First-principles data

| crystal | space group | case | method | remark | highest zone-center phonon frequency [cm-1] | experiment |
|---|---|---|---|---|---|---|
| Co₅Al₂ | R3̄m | - | SevenNet-0 (machine-learned potential) | without LO-TO splitting | 405 | - |
| C₆H₉FO₄ | P2₁2₁2₁ | under 4 GPa | r2SCAN+D3(BJ) | without LO-TO splitting | 3379 | - |
| Cd₃Zn₄S₃Te₄ | R3m | - | Stillinger-Weber (force field) | without LO-TO splitting | 425 | - |
| In₆BSb₇ | R3 | - | DFT-PBEsol | without LO-TO splitting | 482 | - |
| TaTi₃C₂Ge₂ | Pmm2 | - | PET-OMat-S (machine-learned potential) | without LO-TO splitting | 696 | - |
| HgCd5S4Te2 | P3m1 | - | BEEF-vdW | without LO-TO splitting | 267 | - |
| chalcopyrite magnesium silicon nitride | - | +2.4% equibiaxial strain in (001), other strain components zero | DFT-PBEsol | without LO-TO splitting | 828 | unstrained MgSiN2 (wurtzite-derived orthorhombic, Pna21): highest zone-centre phonon = 1026 cm⁻¹ (powder, Raman) |
| AgH₄WNO₄ | I4̄ | - | PET-OMAD-S+D3(BJ) (machine-learned potential) | without LO-TO splitting | 3180 | - |
| C₁₄H₈S₆ | P2₁/c | under 1 GPa | HSE06+D3(BJ) | doubtful: the cell isn't fully relaxed; without LO-TO splitting | 3301 | - |
| Na₂SnBr₄ | Cmmm | - | WC | without LO-TO splitting | 196 | - |
| CoAgRu₆ | P2/m | - | SevenNet-l3i5 (machine-learned potential) | without LO-TO splitting | 251 | - |
| Ti₆Sn₂As | P6̄2m | - | DFT-PBEsol | without LO-TO splitting | 331 | - |